| Formula | Symmetry | System | Functional | Remark | Result | lab value |
|---|---|---|---|---|---|---|
| TaWCo6 | P-6m2 | - | LDA (VWN) | - | mean density of states in a window of roughly ±0.2 eV centred on E_F 0.983 states/eV per atom | - |
| ordered SnZr0.5Ti0.5O3 | I4mm | - | MS2 | - | conduction-band effective mass 0.31 m₀ | - |
| TaVO5 | Pmn21 | -1.5% biaxial strain in the (100) plane | DFT-PBE | - | a 3.800 Å; b lattice parameter 3.921 Å; lattice parameter c 12.29 Å; crystallographic density D_x 5.655 g/cc; mean nearest-neighbor separation 1.791 Å; shortest Ta–X distance (X in the first shell) 1.842 Å | - |
| Na2ClF | P4/mmm | - | DFT-PBE | - | Voigt–Reuss–Hill shear modulus 18.16 GPa; Young's modulus (Voigt–Reuss–Hill average) 45.20 GPa; elastic stiffness c11 53.90 GPa; elastic stiffness c12 19.88 GPa; elastic stiffness c13 13.62 GPa | - |
| HfGe2SiO8 | Pmmm | - | PBE0@PBE | - | calculated band gap 4.00 eV | - |
| ZnSe | R3m | +1.5% biaxial strain in the (0001) plane | DFT-PBEsol | - | V/N 22.9 Å^3/atom | unstrained ZnSe (F-43m): volume = 22.55 Å³/atom (diffraction) |
| Al3SbAs2 | P3m1 | - | PET-OMAD-S (machine-learned potential) | - | min. optical phonon freq. at Γ (imag. as negative) 53.13 cm^-1 | - |
| Pt2CuAl | P4/mmm | +3.6% uniaxial strain along [001] | MACE-MPA-0 (machine-learned potential) | - | E_strain 7.220 meV per atom; axial stress under uniaxial loading (tensile positive) 4.650 GPa | - |
| LuNbSi2 | Pmc21 | on the lattice of ScNbSi2 | DFT-PBE | - | mean density of states in a window of roughly ±0.2 eV centred on E_F 0.239 states/eV per atom | - |
| V2Se3Te | - | sheet, -2.4% biaxial strain in its plane | DFT-PBEsol | doubtful | electron work function 4.89 eV | - |
| CuAlSSe | R3m | -2.25% biaxial strain in the (11-20) plane | DFT (r2SCAN) | - | E_strain 7.337 meV per atom; average in-plane stress (tensile positive) -2.695 GPa | - |
| ordered AlSe0.5S0.5 | R3m | - | hybrid DFT (HSE06) | - | calculated band gap 1.97 eV | - |